First-principles data

sodium oxide (Fm-3m, no. 225), ε = +2.4% along [111], all other strain components zero by LDA => computed direct gap Eg,dir 2.088 eV
Cd2Mg3S3Se2 (R3m, no. 160) by MACE-MPA-0 (machine-learned potential) => volume per atom 26.0 Å^3/atom
GaInAsSb (R3m) by vdW-DF-cx => volume per atom 29.3 Å^3/atom
HfZrC2 (R-3m, no. 166) by PBEsol (remark: without LO-TO splitting) => highest phonon wavenumber at q = 0 (without LO–TO splitting) 680 cm-1
AgBiO2 (C2/m, no. 12), uniaxial strain ε = +2.4% along [001] by PBEsol => lattice constant a 12.34 angstrom, unit-cell parameter b 3.515 angstrom, lattice parameter c 6.772 angstrom, crystallographic density Dx 7.970 g cm⁻³, average nearest-neighbor distance ⟨dNN⟩ 2.065 angstrom, smallest first-neighbour distance of silver 2.019 angstrom
CSi5N8 (I-4, no. 82), uniaxial strain ε = -1.5% along [001] by PBEsol => average electron effective mass 0.55 m0
Mn6Ga2CN (P4/mmm, no. 123), uniaxial strain ε = -0.75% along [001] by PBE => lattice constant a 3.796 angstrom, lattice parameter c 7.525 angstrom, crystallographic density Dx 7.581 g cm⁻³, average nearest-neighbor distance ⟨dNN⟩ 2.040 angstrom, smallest first-neighbour distance of manganese 1.866 angstrom, largest Mn–ligand distance in the first coordination shell 1.898 angstrom
rock-salt indium arsenide by PBEsol => crystallographic density Dx 6.968 g cm⁻³, average nearest-neighbor distance ⟨dNN⟩ 2.828 angstrom, lattice constant a 5.655 angstrom, mean bond length between the As site and its 6 nearest neighbours 2.828 angstrom; vs observed: InAs (F-43m): density = 5.66 g/cm³ (given as specific gravity)
SnSiC2 (P6_3mc, no. 186), uniaxial strain ε = -1% along [0001] by LDA => computed band gap 1.14 eV
HfTaC2 (C2/m, no. 12), C2/m ordering by LDA (remark: doubtful: it includes the strain energy of another functional's geometry) => total-energy difference E − E(ordered Cm) 3.833 meV/atom
K2TaSbO6 (P4/mmm, no. 123), at 4 gigapascals by PBEsol => lattice constant a 3.961 angstrom, lattice parameter c 7.886 angstrom, crystallographic density Dx 6.402 g cm⁻³, average nearest-neighbor distance ⟨dNN⟩ 2.139 angstrom, mean bond length between the Sb site and its 6 nearest neighbours 1.977 angstrom
Mg2HfGeO6 (R3, no. 146), at 4 gigapascals by PBEsol => lattice constant a 5.102 angstrom, lattice parameter c 13.64 angstrom, crystallographic density Dx 6.411 g cm⁻³, average nearest-neighbor distance ⟨dNN⟩ 1.940 angstrom, mean bond length between the Mg site and its 6 nearest neighbours 2.094 angstrom
Cu6GaBi (P-6m2, no. 187) by AM05 => computed band gap 0.00 eV
FeNiB2 (Amm2, no. 38) by PBEsol => net magnetic moment μ 0.23 Bohr magnetons per atom
Ga4TeSeS2, free-standing 2D crystal, biaxial in-plane strain ε = +1% by r²SCAN+D3(BJ) (remark: doubtful) => electron affinity (EA) 4.07 eV
IrPdGe2 (Pmc2_1, no. 26) by TPSS => near-Fermi-level density of states (DOS, window half-width ≈ 0.2 eV) 0.188 states/eV per atom
Ir5Ge2Si3 (P4/mmm, no. 123) by PBEsol (remark: without LO-TO splitting) => highest phonon wavenumber at q = 0 (without LO–TO splitting) 430 cm-1
CuAu-I ordered InGaAs2 (P-4m2) by SevenNet-l3i5 (machine-learned potential) => lowest q = 0 optical phonon frequency ν_opt (minus sign if imaginary) 68.53 cm-1
NbPI (P-6m2), +0.5% biaxial strain in the (0001) plane by PBE+D3(BJ) => near-Fermi-level density of states (DOS, window half-width ≈ 0.2 eV) 1.008 states/eV per atom, energy relative to the unstrained structure 0.451 meV/atom, direction-averaged in-plane stress σip (positive for tension) 0.350 GPa
CoHgAsBr (P3m1, no. 156) by SevenNet-l3i5 (machine-learned potential) => E_f -0.04 eV per atom
Co3Pd (P-6m2, no. 187) by LDA => near-Fermi-level density of states (DOS, window half-width ≈ 0.2 eV) 1.002 states/eV per atom, average band velocity magnitude at EF 3.017 10⁵ m/s, spin polarization near the Fermi level -64.12 %, maximum spin magnetic moment on a single atom 1.705 μB
PbBiFeTiO6 (Imm2), +3% biaxial strain in the (001) plane, other dimensions held by r2SCAN => average nearest-neighbor distance ⟨dNN⟩ 1.996 angstrom, smallest first-neighbour distance of bismuth 2.278 angstrom, largest Bi–ligand distance in the first coordination shell 2.278 angstrom
Cs2CrCl4 (I4/mmm) by PBEsol => net magnetic moment μ 0.57 Bohr magnetons per atom
molybdenum trisulfide, free-standing 2D crystal, biaxial in-plane strain ε = -0.5% by PBEsol (remark: doubtful: the cell may not be fully relaxed) => electron affinity (EA) 5.54 eV
Au2GeO2 (C2/c, no. 15) by HSE06@PBE => computed direct gap Eg,dir 1.560 eV
RhCo2Ag (P3m1) by PET-OMat-S (machine-learned potential) => E_f 0.19 eV per atom
Y2O3 (P-421c), +2.4% biaxial strain in the (110) plane, other dimensions held by r2SCAN => average electron effective mass 0.54 m0
KCuTiN2 (P-4m2, no. 115) by PBEsol => lattice constant a 3.559 angstrom, lattice parameter c 6.141 angstrom, crystallographic density Dx 3.810 g cm⁻³, average nearest-neighbor distance ⟨dNN⟩ 2.166 angstrom, smallest first-neighbour distance of copper 2.014 angstrom, largest Cu–ligand distance in the first coordination shell 2.014 angstrom
indium monosulfide (F-43m, no. 216) by r2SCAN => volume per atom 30.5 Å^3/atom; vs observed: InS (Pnnm): volume = 23.29 Å³/atom (diffraction)
SrTiO3 (Imma) by PBEsol => largest Ti–ligand distance in the first coordination shell 1.954 angstrom
antifluorite dimagnesium carbide, uniaxial strain ε = -3.6% along [001] by PET-MAD-S 1.6+D3(BJ) (machine-learned potential) => volume per atom 12.7 Å^3/atom
SrMnSi (P4/nmm), on the lattice of CaMnSi by PBEsol => net magnetic moment μ 0.56 Bohr magnetons per atom